Crystal & Symmetry & System & Theory & Remark & Calculated band gap [eV] & observed \\
\hline
Sn6S & P-31c & -1% biaxial strain in the (0001) plane & vdW-DF & - & 0.00 & - \\
α-rhombohedral B & - & - & GW (G0W0@PBE) & - & 1.90 & B (phase not stated): band gap = 1.5 eV (0 K) \\
LuYTa2O8 & C2 & - & LDA & - & 3.92 & - \\
ordered Ga$_{0.75}$Al$_{0.25}$P$_{0.75}$As$_{0.25}$ & Cm & uniaxial strain ε = +3% along [010] & HSE06@PBE & - & 1.85 & - \\
Ti$_3$Nb$_2$C$_2$N$_3$ & R3m & biaxial ε$_∥$ = +2.25%, (0001) plane & SCAN & - & 0.00 & - \\
HfSiO4 & Fmmm & -0.8% uniaxial strain along [010] & r²SCAN & - & 4.81 & unstrained HfSiO4 (amorphous): band gap = 6.0 eV \\
Hf$_3$SnO$_8$ & Amm2 & - & HSE06@PBE & - & 4.83 & - \\
IrSbS & Pca21 & - & PBEsol & - & 0.89 & - \\
CsGeBrI$_2$ & P4/mmm & - & WC & - & 0.44 & - \\
Se & P3121 & -2.25% biaxial strain in the (0001) plane, other dimensions held & r2SCAN+D3(BJ) & doubtful: it relaxed to a cell whose proportions differ from the given one's by over 8% & 1.02 & unstrained Se (P3121): band gap = 1.74 eV \\
Na$_2$FeO$_3$ & Cmc2$_1$ & biaxial ε$_∥$ = -0.5%, (001) plane & PBE0 & doubtful: the step to a band edge, which was taken from another method's bands, may not hold here & 2.94 & - \\
BaHgOSe & Pm & - & HSE06 & doubtful: the step to a band edge, which was taken from another method's bands, may not hold here & 0.52 & - \\
Hf3SSe5 & - & sheet & HSE06 & - & 1.18 & - \\
LiTl$_2$Bi$_3$Se$_6$ & C2/m & biaxial ε$_∥$ = -1.5%, (010) plane & HSE06@PBE & - & 0.73 & - \\
Cs2Pb2Cl3Br3 & P-4m2 & +1% biaxial strain in the (001) plane & HSE06@PBE & - & 2.25 & unstrained CsPbBr1.5Cl1.5 (alloy, Pnma): band gap = 2.72 eV \\
ordered CdS$_{0.75}$Se$_{0.25}$ & Amm2 & uniaxial strain ε = +1.5% along [010] & HSE06 & - & 1.77 & - \\